{"compound": "tetragonal MgHf4In5", "space_group": "No. 123", "system": "(101) facet, 9.2 Å thick", "method": "HISS", "calculated band gap [eV]": 0.0}
{"compound": "Y4AlCl5", "space_group": "C2/m", "method": "HISS", "calculated band gap [eV]": 0.0}
{"compound": "ZrB2", "system": "thin film exposing the (10-11) face, ~13 Å thick, outermost Zr replaced by Ti", "method": "HSE06 hybrid DFT", "calculated band gap [eV]": 0.0}
{"compound": "MgCd3STe3", "space_group": "R3m", "method": "DFT (PBEsol)", "calculated band gap [eV]": 0.5}
{"compound": "In2BiSb3", "space_group": "P-6m2", "method": "DFT-LDA", "calculated band gap [eV]": 0.0}
{"compound": "trigonal Zr3NbAl2C2", "space_group": "No. 156", "method": "DFT (PBEsol)", "calculated band gap [eV]": 0.0}
{"compound": "tetragonal ordered Ga0.4Al0.6N", "space_group": "No. 139", "system": "(110) facet, 8.2 Å thick", "method": "HSE03", "calculated band gap [eV]": 2.7, "experiment": "Ga0.4Al0.6N (alloy, P63mc): band gap 5.0 eV (film, 10 K, band-edge photoluminescence peak)"}
{"compound": "monoclinic TiVSi4", "space_group": "No. 12", "system": "(001) facet, 14.2 Å thick", "method": "GAM", "calculated band gap [eV]": 0.0}